Computed values

Task: estimate the HSE06+D3(BJ) result for NaSnP (P63mc).
Answer: computed band gap 1.05 eV
Measurements on NaSnP (P63mc) find an optical gap of 0.95 eV (from a Tauc plot for an indirect gap, at an unstated temperature, by diffuse reflectance).

Task: estimate the HSE06 result for aluminum monophosphide (P4_2/mnm).
Answer: computed band gap 2.52 eV
In experiments on AlP (phase not stated), the band gap is 2.45 eV (approximate).

Q: What does optB86b-vdW give for BSi2As (I-42d) (remark: doubtful: the gap is so narrow that the bands may be crossed or inverted)?
A: The computed band gap is 0.07 eV.

Task: estimate the HSE06 result for RhCu5 (Cmmm).
Answer: computed band gap 0.00 eV

Task: estimate the HSE06 result for HfTiZn (P4/nmm) (remark: doubtful: it relaxed to a cell whose proportions differ from the given one's by over 8%).
Answer: computed band gap 0.00 eV

Q: What does r2SCAN give for InGaPAs (P3m1) (ε_biax = -1.6% in the (10-10) plane)?
A: The computed band gap is 0.44 eV.

Task: estimate the HSE06 result for SnTaNbO6 (Cm) (-1% biaxial strain in the (001) plane).
Answer: computed band gap 3.40 eV

Q: What does HSE06 give for Ca2La2Ir (P4/mmm)?
A: The computed band gap is 0.00 eV.

Q: What does PBE0 give for MgZn3O4 (P3m1) (+2.25% uniaxial strain along [0001])?
A: The computed band gap is 3.56 eV.
When MgZn3O4 (alloy, P63mc) is measured, the band gap is 3.83 eV (film, optical absorption).

Task: estimate the GW (G0W0@r2SCAN) result for 2H-YCuO2 (P63/mmc) (-1% biaxial strain in the (0001) plane).
Answer: computed band gap 3.66 eV
Experimentally, unstrained YCuO2 (phase not stated) has an optical gap of 3.5 eV.

Q: What does N12 give for KCuTe (Cmcm)?
A: The computed band gap is 1.89 eV.

Q: What does DD-RSH-CAM give for ScAlWO6 (P-31c)?
A: The computed band gap is 4.96 eV.